wurtzite ZnS (P63mc) by PET-OMat-S (machine-learned potential) (remark: without LO-TO splitting) → ω_max(Γ) 323 cm^-1; vs experiment: ZnS (F-43m): highest zone-centre phonon 277.5 cm⁻¹ (16 K, Raman scattering)
InBSb2 (#156) by PET-MAD-S 1.6 (machine-learned potential) → lowest optical phonon frequency at Γ (imaginary shown as negative) 46.93 cm^-1
palladium ditelluride (#205) by PET-MAD-S 1.6 (machine-learned potential) → cell volume per atom 25.3 Å³ per atom; vs experiment: PdTe2 (P-3m1): volume 23.90 Å³/atom (113 K, diffraction)
rhombohedral double perovskite Ba2LaIrO6 by DFT (PBEsol) (remark: doubtful: it includes the strain energy of another functional's geometry) → heat of formation -2.37 eV atom⁻¹